First-principles data

wurtzite CdS (P63mc)
functional: HSEsol
electronic permittivity: 5.22
measured: electronic permittivity = 5.31 (wurtzite)

cubic cadmium fluoride, cell and ions relaxed in r2SCAN+rVV10
functional: r²SCAN
electronic permittivity: 2.65
measured: electronic permittivity = 2.4 (fluorite)

B1 potassium bromide, at the r2SCAN+D4 geometry
functional: r²SCAN
electronic permittivity: 2.46
measured: electronic permittivity = 2.33 (rock-salt, square of optical refractive index)

tetragonal barium neodymium zinc oxide BaNd$_2$ZnO$_5$ (No. 140)
functional: RPBE
electronic permittivity: 4.76

double perovskite Ca$_2$AlNbO$_6$
functional: PBEsol
electronic permittivity: 4.63

LiMgPO4 (Pnma), on the r2SCAN+D4 structure
functional: r²SCAN
electronic permittivity: 2.59

cubic YIG (Y$_3$Fe$_5$O$_{12}$) (No. 230)
functional: HSE06
electronic permittivity: 4.59
measured: electronic permittivity = 4.84 (garnet)

rutile magnesium fluoride (No. 136)
functional: HSE06
electronic permittivity: 1.92
measured: electronic permittivity = 1.91 (rutile)

YGG (yttrium gallium garnet), at the r2SCAN+D4 geometry
functional: r²SCAN
electronic permittivity: 3.83
measured: electronic permittivity = 3.72 (garnet)

monoclinic aluminum molybdate
functional: PBE+D3
remark: D3 may have made this false
electronic permittivity: 3.25

α-lithium iodate
functional: PBE
electronic permittivity: 3.60
measured: electronic permittivity = 3.06 (along c, measured optical dielectric tensor)

monoclinic samarium phosphate (SmPO$_4$) (No. 14)
functional: PBE
electronic permittivity: 3.49

monoclinic BaGa$_2$Ge$_2$O$_8$ (No. 14)
functional: PBE+D3
electronic permittivity: 3.10

CdCl2-type cobalt chloride (No. 166)
functional: HSE06+D3
remark: D3 may have made this false
electronic permittivity: 3.45

CaTe2O5 (P21/c)
functional: PBEsol
electronic permittivity: 3.92

orthorhombic perovskite lanthanum gallate
functional: LDA
electronic permittivity: 5.03

monoclinic BaCuB$_2$O$_5$ (No. 5), structure from r2SCAN relaxation
functional: HSE06
remark: on the structure from r²SCAN
electronic permittivity: 2.93

DyFeO$_3$ orthoferrite
functional: PBE+D3
electronic permittivity: 12.3

LiAl(PO4)(OH) (P-1)
functional: PBEsol
electronic permittivity: 2.80

beta-magnesium silicide
functional: r²SCAN
electronic permittivity: 12.4
measured: electronic permittivity = 13.3 (300 K, quoted from Madelung's handbook)

francisite (BiCu$_3$O$_2$(SeO$_3$)$_2$Cl)
functional: revPBE
electronic permittivity: 6.15

dolomite CaMg(CO3)2 (R-3)
functional: RPBE
electronic permittivity: 2.69

CsCl-type TlBr (Pm-3m)
functional: PBE0
electronic permittivity: 5.09
measured: electronic permittivity = 5.4 (square of refractive index)

LiH (Fm-3m)
functional: HSE06
electronic permittivity: 3.98
measured: electronic permittivity = 3.61